According to DFT (PBE), scheelite GeHfO$_4$ has a formation energy of -2.58 eV/atom.
At the MS2 level, WMoS4 in P-6m2 (+3% biaxial strain in the (0001) plane) shows a hole mass (harmonic mean over directions) of 0.583 m_e.
At the DFT-LDA level, In$_2$PbS$_2$Te$_2$ in R3m shows a density of states within about 0.2 eV of the Fermi level of 0.606 states/eV per atom.
At the r2SCAN meta-GGA level, PbS$_4$Zn$_3$ in R3m shows a hole mass (harmonic mean over directions) of 0.973 m_e.
At the r2SCAN meta-GGA level, InGaAl₂S₅O in P1 (under biaxial strain of +1.5% in the (001) plane) (remark: doubtful) shows a hole mass (harmonic mean over directions) of 1.038 m_e.
At the WC level, P$_4$TlY$_3$ in Pm-3m shows a density of states within about 0.2 eV of the Fermi level of 0.258 states/eV per atom.
At the DFT (PBE) level, ZrSi3O8 in C222 (remark: doubtful) shows a hole mass (harmonic mean over directions) of 2.916 m_e.
According to DFT (PBEsol), ordered NiGe$_{0.25}$Si$_{0.75}$ in Pm (uniaxial [010] strain of +2%, laterally clamped) has a mean distance to the nearest neighbour of 2.287 Å, a shortest distance from Ge to its first shell of neighbours of 2.333 Å and a longest distance from Ge to its first shell of neighbours of 2.761 Å.
At the DFT-LDA level, Ga2NI in P-6m2 shows a density of states within about 0.2 eV of the Fermi level of 0.165 states/eV per atom.
At the r2SCAN meta-GGA level, MgZn2S3 in Pmm2 shows a formation energy of -1.21 eV/atom.
According to DFT (PBEsol), ordered ZnSe$_{0.5}$Te$_{0.5}$ in R3m (uniaxial [0001] strain of +2%, laterally clamped) has an energy relative to the unstrained cell of 2.942 meV/atom and a uniaxial stress, positive in tension of 2.017 GPa.
According to PET-OMAD-S (machine-learned potential), Bi$_3$Ga$_2$In in P3m1 has an elastic constant C44 of 13.44 GPa.
At the PET-MAD-S 1.6 (machine-learned potential) level, Al$_6$Ru$_3$Ti in Amm2 (remark: without LO-TO splitting) shows a highest zone-center phonon frequency of 424 cm-1.
At the PBEsol+D3 level, ordered AlSe$_{0.75}$S$_{0.25}$ in P3m1 shows a hole mass (harmonic mean over directions) of 0.428 m_e.
At the PBE+D3(BJ) level, NbSeTe in R3m shows a density of states at the Fermi level of 0.921 states/eV per atom and a mean Fermi velocity of 2.780 10⁵ m/s.
According to PET-OMat-S (machine-learned potential), N$_2$VZr in R-3m has an elastic constant C44 of 160.4 GPa, a Poisson's ratio (Hill average) of 0.267, a longitudinal speed of sound in a polycrystal of 7.639 km/s, a transverse speed of sound in a polycrystal of 4.307 km/s and an elastic Debye temperature of 650.5 K.
According to DFT (PBEsol), Na2SnCAsO7 in P21/m has a volume of 14.5 Å³/atom.
At the Stillinger-Weber (force field) level, CdSSeZn in Pmm2 shows a volume of 23.7 Å³/atom.
According to DFT (PBE), BeHgS$_4$Zn$_2$ in P3m1 has a volume of 20.2 Å³/atom.
According to DFT (PBE), Ca2ZrHfO6 in P4mm has a density of 5.185 g/cm³, a mean distance to the nearest neighbour of 2.098 Å, a lattice constant a of 5.754 Å, a lattice constant c of 4.313 Å and a shortest distance from Zr to another atom of 1.972 Å.
In experiments on unstrained NiSi (Pnma), the volume is 12.10 Å³/atom (diffraction). According to GFN1-xTB (tight binding), MnP-type NiSi in Pnma (under uniaxial strain of +1.2% in the [001] direction) (remark: doubtful: it relaxed to a cell whose proportions differ from the given one's by over 8%) has a volume of 14.0 Å³/atom.
According to PET-MAD-S 1.6 (machine-learned potential), AsFK$_4$ in R-3m has a shear modulus (Hill average) of 6.68 GPa, a Young's modulus (Hill average) of 17.94 GPa, an elastic constant C11 of 25.15 GPa, an elastic constant C12 of 17.35 GPa, an elastic constant C13 of 11.70 GPa and an elastic constant C33 of 40.94 GPa.
In the lab, GeO2 (rutile, P42/mnm) shows a band gap of 4.68 eV. At the SCAN level, GeO$_2$ in Ima2 shows a calculated band gap of 4.24 eV.
At the DFT (PBE) level, Sn2Si3Ge5 in R3m (-2.25% biaxial strain in the (11-20) plane) shows a volume of 24.2 Å³/atom.
At the DFT (PBEsol) level, O$_3$PbTi in P4mm ((001) biaxial strain, ε = +1.2%) shows a calculated smallest direct gap of 1.950 eV.
According to DFT-LDA, WReS3Se in P3m1 (remark: doubtful: it includes the strain energy of another functional's geometry) has a formation energy of -0.61 eV/atom.
In the lab, unstrained Si (Fd-3m) shows a volume of 20.02 Å³/atom (298 K, diffraction). According to MACE-MPA-0 (machine-learned potential), open-framework Si (Si24) in Cmcm (under uniaxial strain of -3.6% in the [010] direction) has a volume of 21.3 Å³/atom.
When Si2Ta (P6422) is measured, the volume is 14.47 Å³/atom (diffraction). According to DFT (PBEsol), Si$_2$Ta in I4/mmm has a volume of 14.5 Å³/atom.
According to DFT (PBEsol), HfSSe in P3m1 (remark: doubtful: it includes the strain energy of another functional's geometry) has a formation energy of -1.53 eV/atom.
Experiment gives Fe (Im-3m) a volume of 11.73 Å³/atom (diffraction). According to r2SCAN meta-GGA, bcc Fe has a volume of 11.7 Å³/atom.
According to Stillinger-Weber (force field), CdHgSSe in P3m1 (-1% biaxial strain in the (0001) plane) has an energy relative to the unstrained cell of 1.922 meV/atom and a mean in-plane stress, positive in tension of -1.184 GPa.
At the PET-OMat-S (machine-learned potential) level, PbZn2SSe2 in P-3m1 shows a volume of 21.6 Å³/atom.